Computed values

1. trigonal platinum dioxide in P-3m1, at the lattice parameters of NiO$_{2}$: HSE06+D3 calculated bandgap 3.39 eV; vs experiment: PtO2 (P-3m1): band gap 1.8 eV (nanostructure, quoted from Jin et al.)
2. tetragonal silver(II) oxide in P4$_{2}$/mmc: r²SCAN basal-plane ρλ 22.27 10⁻¹⁶ Ω m², product of resistivity and electron mean free path along the c direction 12.81 10⁻¹⁶ Ω m²
3. tetragonal ordered Hf$_{0.5}$Zr$_{0.5}$C in P4/mmm: PET-OMAD-S (machine-learned potential) compression modulus 224 GPa
4. monoclinic carbon disulfide in C2/c: rVV10 calculated direct band gap 2.593 eV
5. bronze-phase titanium dioxide, under uniaxial strain of +0.5% in the [001] direction: PBEsol E$_{strained}$ − E$_{unstrained}$ 0.188 meV atom⁻¹, σ (uniaxial, tension positive) 1.017 GPa
6. rhombohedral ordered In$_{0.75}$Al$_{0.25}$As in R3m, under uniaxial strain of +2.4% in the [11-20] direction: SOGGA (remark: doubtful: the gap is so narrow that the bands may be crossed or inverted) calculated bandgap 0.03 eV
7. cubic Au1 Ca1 P1 Sr1 in F-43m: PET-OMAD-S (machine-learned potential) (remark: without LO-TO splitting) top zone-centre optical mode 169 1/cm
8. rhombohedral As6 Ga7 Sb1 in R3m: PET-OMAD-S+D3(BJ) (machine-learned potential) arithmetic mean of the Voigt and Reuss shear moduli 36.14 GPa, Young's modulus E in the Hill approximation 91.87 GPa, elastic tensor component C$_{11}$ 121.5 GPa, elastic tensor component C$_{12}$ 41.94 GPa, elastic tensor component C$_{13}$ 35.41 GPa, elastic tensor component C$_{33}$ 133.5 GPa
9. MnSnF6 in P-1, on the lattice of CuSnF6: r2SCAN+rVV10 maximum site-projected spin moment 4.380 μ_B
10. tetragonal aluminum monoxycarbide in P-4m2, biaxially strained by +2% in the (001) plane, cell otherwise fixed: r²SCAN calculated direct band gap 1.891 eV
11. delafossite YCuO$_{2}$ in R-3m: HSE06 calculated bandgap 3.96 eV; vs experiment: YCuO2 (phase not stated): optical gap 3.5 eV
12. rhombohedral B1 Sn1 in R3m: LDA N(E) within ~0.2 eV of E$_{F}$ 0.257 states/eV per atom, average Fermi velocity 10.71 10⁵ m/s
13. CuInSTe in I212121: r²SCAN calculated bandgap 0.20 eV
14. tetragonal Al1 Pd1 Rh2 in I4/mmm: HSE06 (remark: doubtful: it includes the strain energy of another functional's geometry) heat of formation -0.54 eV/atom
15. CuGeP2 in I-42d, +2% biaxial strain in the (001) plane, other dimensions held: r²SCAN lowest Γ-point phonon frequency excluding acoustic modes (imaginary reported as negative) 109.8 1/cm
16. rhombohedral ordered Cs$_{0.5}$RbNa$_{1.5}$Bi in R-3m: PBEsol+D3(BJ) (remark: without LO-TO splitting) top zone-centre optical mode 259 1/cm
17. trigonal P2 Pd2 Ta1 in P-3m1: PET-OMat-S (machine-learned potential) elastic tensor component C$_{44}$ 67.32 GPa, VRH Poisson's ratio 0.358, longitudinal sound speed in the polycrystalline material 4.988 km/s, shear sound speed (polycrystalline) 2.345 km/s, Debye temperature (elastic) 312.6 K
18. monoclinic O4 Sc1 Y1 in Cm, under biaxial strain of +2% in the (010) plane: r²SCAN atomic volume 11.9 Å³/atom
19. tetragonal Ag1 Cd1 Y4 in P4/mmm: MACE-MPA-0 (machine-learned potential) heat of formation -0.21 eV/atom
20. cubic Cu3 V1 in Pm-3m: rVV10 magnetic moment per atom 0.75 Bohr magnetons per atom
21. tetragonal Br4 Cs5 H1 in I4/m: r²SCAN atomic volume 46.3 Å³/atom
22. trigonal Mo2 Se2 Te4 W1 in P3m1: rVV10 atomic volume 25.4 Å³/atom
23. tetragonal Ba1 Ge3 Ir1 in I4mm: PBEsol product of resistivity and electron mean free path along the c direction 15.32 10⁻¹⁶ Ω m²
24. trigonal Cr1 Ta5 in P-3m1: PBEsol atomic volume 16.6 Å³/atom